DFT results

Calculations on the (11-20) face of Cd1 Mg1 Te3 Zn1 (P3m1) (9.1 Å slab) with HSE06@PBE yield an ionization energy of 5.92 eV.

With HSE06@PBE, we obtain for a two-dimensional crystal of B4 N3 P1 (R-3m) (3-layer stack) (remark: doubtful) an ionization energy of 6.52 eV.

With HSE06@PBE, we obtain for the (11-20) surface of LiNbS3 (R3c) (9.5 Å film) an ionization energy of 6.99 eV.

Calculations on the (11-20) face of Al2 As5 Ga2 In1 (R3m) (4.1 Å slab) with PBEsol yield an ionization energy of 5.37 eV.

Calculations on the (100) surface of La2GaAlO6 (I4/m) (5.4 Å film) with PBEsol yield an ionization energy of 5.82 eV.

With r2SCAN, we obtain for the (010) surface of GeSiO4 (P21/c) (8.7 Å film) an ionization energy of 8.86 eV.

Calculations on the (010) face of Hg2 S4 Se1 Zn3 (Imm2) (7.9 Å slab) with PBEsol yield an ionization energy of 5.32 eV.

With PBE, we obtain for the (100) surface of WHfO4 (Pmn21) (6.1 Å film) an ionization energy of 3.65 eV.

Calculations on the (010) surface of Na2Ag3Cl5 (C2/m) (7.9 Å film) with r2SCAN yield an ionization energy of 5.51 eV.

With HSE06@PBE, we obtain for the (11-20) face of alpha-LiAlO2 (7.1 Å slab) an ionization energy of 7.01 eV.

Calculations on the (110) face of Hf1 O4 Zr1 (I4_1/a) (7.1 Å slab) with RPBE yield an ionization energy of 5.56 eV.

Calculations on the (100) surface of HfSiO4 (Pmn21) (7.5 Å film) with PBEsol yield an ionization energy of 6.21 eV.

With HSEsol, we obtain for the (100) face of Ga1 In1 P2 (Pmn2_1) (8.0 Å slab) an ionization energy of 5.92 eV.

With PBE+D3, we obtain for a sheet of BiSbTe3 (C2/m) (1 layer) an ionization energy of 5.21 eV.

With r2SCAN, we obtain for the (001) face of Ca1 Mo1 O4 (I4_1/a) (5.5 Å slab) an ionization energy of 7.69 eV.

Calculations on the (11-20) face of Al1 In3 N4 (P3m1) (8.6 Å slab) with PBE yield an ionization energy of 5.37 eV.

Calculations on the (001) face of monoclinic ZrO2 (P2_1/c) (10.4 Å slab) with HSE06@PBE yield an ionization energy of 8.25 eV.

With PBEsol, we obtain for the (001) face of rutile MgF2 (7.6 Å slab) an ionization energy of 7.77 eV.

With HSE06@PBE, we obtain for a two-dimensional crystal of 3R-MoS2 (R3m) (5-layer stack) (remark: doubtful) an ionization energy of 5.14 eV. When MoS2 (2H monolayer, P63/mmc) is measured, the ionisation energy is 6.02 eV (monolayer, UPS).

Calculations on a two-dimensional crystal of Ag1 I4 In1 (P2/m) (3-layer stack) with PBE yield an ionization energy of 5.53 eV.

Calculations on the (110) face of stishovite (SiO2) (P4_2/mnm) (8.9 Å slab) with HSE06@PBE yield an ionization energy of 9.10 eV. Experiment gives SiO2 (amorphous) an ionisation energy of 9.4 eV.

Calculations on the (100) face of Ge5 Si1 (I-4m2) (d_slab = 4.0 Å, hydrogen termination) with LDA yield an ionization energy of 5.03 eV.

With LDA, we obtain for the (100) face of Ge3 Si1 (P-4m2) (d_slab = 13.9 Å, hydrogen termination) an ionization energy of 4.40 eV.

Calculations on a sheet of GeC (P63/mmc) (1 layer) with LDA yield an ionization energy of 5.12 eV.

Calculations on a film with its surfaces parallel to the (110) planes of Ga1 N1 (about 8 Å thick, with indium in place of the outermost gallium) with WC yield an ionization energy of 4.78 eV.

Calculations on the (11-20) surface of NaBiSSe (R3m) (8.2 Å film) with r2SCAN+D4 yield an ionization energy of 4.98 eV.

With PBE, we obtain for a sheet of Ga6Te3Se2S (remark: doubtful) an ionization energy of 5.57 eV.

With PBE+D3(BJ), we obtain for a two-dimensional crystal of Ga1 In1 Se1 Te1 (P3m1) (4-layer stack) (remark: doubtful) an ionization energy of 4.60 eV.

Calculations on the (001) face of open-framework Si (Si24) (Cmcm) (d_slab = 12.8 Å, hydrogen termination) with PBE yield an ionization energy of 4.44 eV.

Calculations on the (010) face of Li2 Nb1 O6 Sb1 (Amm2) (6.6 Å slab) with PW91 yield an ionization energy of 7.74 eV.

With PBE, we obtain for the (11-20) face of As1 Ga2 Sb1 (P3m1) (6.3 Å slab) an ionization energy of 5.00 eV.

Calculations on a two-dimensional crystal of monoclinic InSe (thickness 1 layer) with PBE+D3(BJ) yield an ionization energy of 5.44 eV.